Calculated properties

Compound	Space group	Case	Method	Theoretical Eg^dir [eV]	measured
ordered Mg0.25Zn0.75Te	Amm2	under biaxial strain of +0.75% in the (001) plane	mBJ	2.341	unstrained Mg0.25Zn0.75Te (alloy, F-43m): band gap = 2.4 eV (UV-vis-NIR transmittance)